Task: estimate the HSE06 result for BaNiO3-type barium titanium sulfide.
Answer: volume 23.2 Å³/atom
Experiment gives it a volume of 22.92 Å³/atom (diffraction).

Task: estimate the r²SCAN result for cubic FeGd2H6 (Fm-3m).
Answer: calculated band gap 0.00 eV